| crystal | symmetry | system | theory | remark | average volume per atom [Å³ per atom] | observed |
|---|---|---|---|---|---|---|
| B6N5P | Cm | - | GGA-PBEsol | - | 6.8 | - |
| ZnSn2O3 | Cmme, No. 67 | - | LDA | - | 16.8 | - |
| PbSr3F8 | Cmmm, No. 65 | - | GGA-PBE | - | 17.0 | - |
| B2 TiRu | Pm-3m | at 6 GPa | GGA-PBE | - | 14.2 | TiRu (Pm-3m) at ambient pressure: volume 14.47 Å³/atom (diffraction) |
| AlGaInN3 | P3m1, No. 156 | -1.5% biaxial strain in the (11-20) plane | PET-OMat-S (machine-learned potential) | - | 10.2 | - |
| Fe9PtNi2 | P4/mmm | at 15 GPa | EAM (force field) | doubtful: it relaxed to a cell whose proportions differ from the given one's by over 8% | 10.8 | - |
| H2CdO2 | P-3m1 | -1.5% uniaxial strain along [0001] | MACE-MPA-0+D3(BJ) (machine-learned potential) | - | 10.0 | unstrained H2CdO2 (Cm): volume 9.85 Å³/atom (diffraction) |
| AgPd2AuIn2 | P3m1 | - | MACE-MPA-0 (machine-learned potential) | - | 18.0 | - |
| TaBiSn2O6 | P4/mmm, No. 123 | - | MACE-MPA-0 (machine-learned potential) | - | 15.4 | - |
| WMoS2Se2 | P-6m2, No. 187 | - | PBE+D3(BJ) | - | 18.5 | - |
| GeSi3O8 | P3 | at 1.5 GPa | GGA-PBEsol | - | 15.6 | - |
| CsCl-type RuHf | - | - | SCAN | - | 16.4 | volume 16.90 Å³/atom (diffraction) |
| Ga2InAs3 | R3, No. 146 | - | vdW-DF-C09 | - | 25.2 | - |
| NiCoFe2 | Pmma, No. 51 | +1% biaxial strain in the (010) plane | SevenNet-l3i5 (machine-learned potential) | - | 11.5 | - |
| zinc-blende GaSb | F-43m | - | PBEsol+D3 | - | 28.6 | - |
| SnK2GeCl6 | P4/mmm, No. 123 | - | GGA-PBEsol | - | 30.3 | - |
| ordered Mg0.5Zn0.5O | P3m1, No. 156 | at 3 GPa | PBEsol+U | - | 11.6 | - |
| AlGaW4C2 | P-6m2, No. 187 | - | CHGNet 0.3.0 (machine-learned potential) | - | 13.4 | - |
| SnHf3S8 | I-42m, No. 121 | - | PET-OMAD-S (machine-learned potential) | - | 20.1 | - |
| HgGeSeTe | P4/mmm | - | GGA-PBEsol | - | 24.6 | - |
| ZrHfSi2O8 | I-4m2, No. 119 | - | PET-MAD-S 1.6 (machine-learned potential) | - | 10.9 | - |
| KLaNbRuO6 | F-43m | - | GGA-PBEsol | - | 12.3 | - |
| V2Ti5C2N5 | R3m, No. 160 | -1.5% biaxial strain in the (0001) plane | GGA-PBE | - | 9.3 | - |
| SiO2 | P6522, No. 179 | +1.5% uniaxial strain along [0001] | r²SCAN | - | 18.1 | unstrained SiO2 (P3221): volume 12.55 Å³/atom (diffraction) |